Calculated properties

MnTe [Fm-3m], spins alternating (111) planes by PBEsol => maximum spin magnetic moment on a single atom 4.044 μB, energy relative to the FM-initialized state -47.49 meV per Mn atom [lab value: MnTe (NiAs type, P63/mmc): ordered moment = 5 μB (for Mn)]
FeC2N2S2 [P-1], +0.8% biaxial strain in the (001) plane by rVV10 => maximum spin magnetic moment on a single atom 1.592 μB, strain energy Es 0.687 meV atom⁻¹, direction-averaged in-plane stress σip (positive for tension) 0.903 GPa [lab value: unstrained FeC2N2S2 (C2/m): ordered moment = 4.95 μB (for Fe, 10 K, neutron powder diffraction)]
RbAgVO3 [Cmcm] by PBE+U => maximum spin magnetic moment on a single atom 1.070 μB
Sr2TiMnO6 [Fm-3m], +2.4% biaxial strain in the (001) plane by LDA => maximum spin magnetic moment on a single atom 2.520 μB, strain energy Es 15.06 meV atom⁻¹, direction-averaged in-plane stress σip (positive for tension) 9.050 GPa
Ni2Cu2N [P4/mmm], +1.6% uniaxial strain along [110] by PBEsol => maximum spin magnetic moment on a single atom 0.228 μB, strain energy Es 1.233 meV atom⁻¹, applied uniaxial stress (σ > 0 for tension) 2.317 GPa
Hf2TiVO8 [Cm] by mBJ => maximum spin magnetic moment on a single atom 0.925 μB
Pb3SnRu2O9 [P4/mmm] by PBEsol (remark: doubtful) => maximum spin magnetic moment on a single atom 0.960 μB
Li3Ni4SnO8 [P-1] by r²SCAN => maximum spin magnetic moment on a single atom 1.650 μB
FeBiI [Pmn21] by PBE => maximum spin magnetic moment on a single atom 1.964 μB
LaSc2RuO6 [R3], +4.5% shear strain between [0001] and [1-100] by r²SCAN => maximum spin magnetic moment on a single atom 0.624 μB
Rb2ZnCuCl6 [P-3m1] by HSE06 => maximum spin magnetic moment on a single atom 0.523 μB
Ba3Ru2CrO9 [P6_3/mmc] by PBE+U => maximum spin magnetic moment on a single atom 2.800 μB
YNiGa [Pnma] by PBE => maximum spin magnetic moment on a single atom 0.000 μB
CrFe3O6 [R3], +2% biaxial strain in the (0001) plane by r²SCAN => maximum spin magnetic moment on a single atom 3.968 μB
C15 TaCo2 [Fd-3m] by r²SCAN => maximum spin magnetic moment on a single atom 1.443 μB
CoNiTi2O6 [R3] by LDA (remark: not the ground state) => maximum spin magnetic moment on a single atom 2.497 μB
Ag2VOF5 [P3_1] by r²SCAN => maximum spin magnetic moment on a single atom 0.000 μB
Na4RuIrO6 [C2], +1.5% uniaxial strain along [100], other dimensions held by HSE06@PBE => maximum spin magnetic moment on a single atom 1.524 μB
MgMnS2 [C2/m] by PBE => maximum spin magnetic moment on a single atom 4.260 μB
HFeO2 [P-1] by revTPSS => maximum spin magnetic moment on a single atom 3.807 μB [lab value: HFeO2 (α (goethite), Pnma): ordered moment = 4 μB (for Fe)]
Rb4MnNi3F12 [R-3m] by r²SCAN => maximum spin magnetic moment on a single atom 4.570 μB
K3Na3MnO4 [P6_3mc] by r²SCAN => maximum spin magnetic moment on a single atom 4.350 μB
VS2, sheet by MS2 => maximum spin magnetic moment on a single atom 0.904 μB
LiMnF3 [R-3c] by r²SCAN (remark: not the ground state) => maximum spin magnetic moment on a single atom 4.312 μB
La2CoCuSb4 [P-4m2], +1.5% biaxial strain in the (001) plane by r2SCAN+rVV10 (remark: doubtful) => maximum spin magnetic moment on a single atom 1.707 μB
Cs2Ni3TiF12 [R-3m] by PBE+U => maximum spin magnetic moment on a single atom 1.840 μB
MnSiN2 [Pna2_1], spins alternating (001) planes by PBEsol+U => maximum spin magnetic moment on a single atom 4.472 μB
La2TiFeO6 [P4/mmm], at 5 GPa by r²SCAN (remark: doubtful) => maximum spin magnetic moment on a single atom 2.557 μB
Hf2V3Ru [P6_3/mmc] by PBE => maximum spin magnetic moment on a single atom 0.000 μB
CdMnZnTe3 [Imm2] by LDA => maximum spin magnetic moment on a single atom 4.534 μB
Ca3Mn2O7 [Cmc21], -1.5% uniaxial strain along [001] by LDA => maximum spin magnetic moment on a single atom 2.796 μB
Mn3SO6 [R-3] by PBE (remark: not the ground state) => maximum spin magnetic moment on a single atom 4.442 μB